Calculated properties

LDA run on Co3RhFe4 (P4/mmm), under biaxial strain of -3.6% in the (001) plane finished: calculated band gap = 0.0 eV
PBE run on YAl2Si2 (P-3m1) finished: volume = 20 Å³/atom; vs experiment: volume 20.06 Å³/atom (diffraction)
LDA run on CdSiBi2 (P3m1) finished: mean Fermi velocity = 4.333 10⁵ m/s
r2SCAN run on CuZrSi2 (P4/nmm), under biaxial strain of -1% in the (001) plane finished: strain normal to the (001) plane = 0.954 %